Computed values

PBE0 gives Ba1 P2 Sr1 Zn1 (Cmc21) (remark: without LO-TO splitting) a highest phonon wavenumber at q = 0 (without LO–TO splitting) of 278 cm-1. r²SCAN gives Ba3Zn3AsP2H3 (R3) a volumetric mass density of 5.214 g/cm3, a mean NN distance of 2.115 Å, a cell parameter a of 7.377 Å, a lattice constant c of 15.16 Å and an average distance from the Zn site to its first coordination shell of 1.720 Å. GGA-PBEsol predicts that Si2 Ta3 (P4/mbm) has a volume per atom of 15.4 Å³ per atom. GGA-PBEsol gives CsLaSe2O8 (P-3m1) (on the lattice of CsLaS2O8) (remark: doubtful: two programs disagree under PBEsol) a calculated direct band gap of 4.241 eV. GGA-PBEsol gives Al1 As1 N2 Zr4 (P-6m2) (using the Ti4AlAsN2 cell parameters) a calculated E_g of 0.00 eV. GGA-PBEsol gives Ru1 Si2 Zr1 (R-3m) an E_f of -0.76 eV/atom. HSE06 predicts that Rb4RuO4 (C2/m) (+2.25% shear strain between [100] and [010]) (remark: without LO-TO splitting) has a highest phonon wavenumber at q = 0 (without LO–TO splitting) of 717 cm-1. r²SCAN+D4 predicts that Cu3 O1 (P-31m) (at 6 GPa) has an average DOS within approximately ±0.2 eV of the Fermi level of 0.201 states/eV per atom. PET-OMAD-S (machine-learned potential) predicts that BaO (barium oxide) (P42/mnm) has a volume per atom of 26.8 Å³ per atom. r²SCAN gives Al1 Ru2 Si1 (Fm-3m) (-0.5% uniaxial deformation along [110]) a calculated E_g of 0.00 eV. GGA-PBEsol gives Cd3S2Te (P3m1) a volume per atom of 27.6 Å³ per atom. GGA-PBEsol predicts that Ag3 P1 Y1 (P4mm) has an average DOS within approximately ±0.2 eV of the Fermi level of 0.380 states/eV per atom, a G_VRH of 34.33 GPa, a polycrystalline Young's modulus (Hill) of 92.33 GPa, a single-crystal elastic constant C11 of 143.8 GPa, a single-crystal elastic constant C12 of 91.58 GPa and a single-crystal elastic constant C13 of 74.99 GPa. r²SCAN gives Ba10 La1 Mg1 (I4/mmm) (remark: without LO-TO splitting) a highest phonon wavenumber at q = 0 (without LO–TO splitting) of 113 cm-1. HSE06 gives ordered Hf0.2Zr0.8 (Immm) ((010) plane strained biaxially by -2%) (remark: without LO-TO splitting) a highest phonon wavenumber at q = 0 (without LO–TO splitting) of 188 cm-1. PET-OMAD-S (machine-learned potential) predicts that Au1 In1 Sb2 (Pmm2) has a G_VRH of 19.09 GPa, a polycrystalline Young's modulus (Hill) of 52.42 GPa, a ν_VRH of 0.373, a longitudinal sound speed in the polycrystalline material of 3.153 km s⁻¹, a speed of sound (shear waves, polycrystal) of 1.419 km s⁻¹ and a Debye characteristic temperature from elastic data of 164.5 K. GGA-PBEsol gives Ga2Sc2AlN5 (R3m) (at 9 GPa) a min. optical phonon freq. at Γ (imag. as negative) of 111.6 cm-1, a relative permittivity ε_r (electronic contribution, averaged over directions) of 8.959 and an orientationally averaged refractive index in the long-wavelength limit of 2.993. optB86b-vdW gives MAX-phase V2GaC ((0001) plane strained biaxially by -1.5%) a volume per atom of 11.6 Å³ per atom. LDA gives Heusler Co2MnGa (Fm-3m) (+4.5% uniaxial strain along [111], other dimensions held) a net spin moment of 1.01 Bohr magnetons per atom. Experimentally, unstrained Co2MnGa (L21 full Heusler (Cu2MnAl type), Fm-3m) has a saturation moment per atom of 1.012 μB (magnetometry). r²SCAN+D3(BJ) gives As2Se3 (arsenic triselenide) (C2/m) a min. optical phonon freq. at Γ (imag. as negative) of 45.60 cm-1. PET-OMAD-S (machine-learned potential) predicts that NbWRuC3 (Cm) has a volume per atom of 10.3 Å³ per atom. rev-vdW-DF2 predicts that Co1 Mo3 (C2/m) has a net spin moment of 0.34 Bohr magnetons per atom. r²SCAN+SOC predicts that BaSrPdMg (R3m) (remark: doubtful) has an average Fermi velocity of 3.148 10⁵ m/s. PET-MAD-S 1.6 (machine-learned potential) predicts that Be2Zn3Se5 (R3m) has a mean phonon thermal conductivity κ_ph at a temperature of 300 K of 15.63 W/m-K, a lattice contribution to the thermal conductivity normal to the c axis at 300 K of 17.95 W/m-K and a Tr(κ_L)/3 at 300 K with zero isotopic mass variance of 16.66 W/m-K. r²SCAN predicts that Cl1 La2 N1 (R-3m) has an ab-plane ρ × λ of 29.59 10⁻¹⁶ Ω m².